| crystal | space group | system | method | remark | volume [Å³/atom] | observed |
|---|---|---|---|---|---|---|
| Li2Si2O5 | #37 | - | DFT-PBEsol | - | 11.4 | volume 11.23 Å³/atom (293 K, diffraction) |
| Ni9Pt2Pd | #123 | - | DFT (LDA) | - | 11.2 | - |
| Ga2TeSe | P-6m2 | at 1 GPa | PBE+D3(BJ) | - | 26.2 | - |
| Ge2Bi2STe4 | #160 | - | vdW-DF-C09 | - | 30.0 | - |
| NaSn2As2 | #166 | biaxially strained by +1% in the (0001) plane | DFT-PBEsol | - | 25.8 | unstrained NaSn2As2 (R-3m): volume 25.55 Å³/atom (diffraction) |
| Hf3Nb2Mo3N8 | #6 | -1.5% uniaxial strain parallel to [100] | DFT-PBEsol | - | 10.6 | - |
| Lu3NTe3 | #189 | - | DFT-PBEsol | - | 25.8 | - |
| HfAlC2 | #166 | biaxially strained by -1% in the (0001) plane | MACE-MPA-0 (machine-learned potential) | - | 11.3 | - |
| Li2NbBiO6 | R3 | - | DFT-PBEsol | - | 11.8 | - |
| AgCu2AuSn2 | #107 | 4.5 GPa | DFT-PBEsol | - | 17.1 | - |
| Pb2SnTiO6 | #225 | 1.5 GPa | DFT-r2SCAN | - | 12.7 | - |
| defect chalcopyrite HgGa2Se4 | - | - | PET-OMat-S (machine-learned potential) | - | 27.2 | - |
| ZrSiO4 | P4/mmm | - | DFT-r2SCAN | - | 9.5 | ZrSiO4 (I41/amd): volume 10.91 Å³/atom (diffraction) |
| Sn2GeSeTe2 | #156 | - | PET-OMat-S (machine-learned potential) | - | 30.0 | - |
| Ru2P | #62 | biaxially strained by -0.5% in the (001) plane | SevenNet-l3i5 (machine-learned potential) | - | 13.5 | unstrained Ru2P (Pnma): volume 13.09 Å³/atom (diffraction) |
| Si7Ge3Sn4 | Imm2 | +1% uniaxial strain along [010] | DFT-PBEsol | - | 24.4 | - |
| TiTaRu2 | #123 | - | DFT-PBEsol | - | 14.8 | - |
| Hf3SiCN3 | #99 | - | PET-OMAD-S (machine-learned potential) | - | 11.3 | - |
| WMoSSe3 | P3m1 | - | PBE+D3(BJ) | - | 19.2 | - |
| cubic CrN | - | - | DFT-PBE | not the ground state; doubtful | 8.9 | volume 8.92 Å³/atom (diffraction) |
| NiZnGa4 | #12 | - | DFT-PBEsol | - | 16.2 | - |
| GaBAsSb | #160 | 5 GPa | DFT (LDA) | - | 17.9 | - |
| L12 Pd3Fe | - | - | DFT-PBE | - | 14.7 | - |
| rocksalt InAs | - | +1.6% uniaxial strain parallel to [110] | PET-MAD-S 1.6 (machine-learned potential) | - | 23.1 | unstrained InAs (F-43m): volume 27.79 Å³/atom (diffraction) |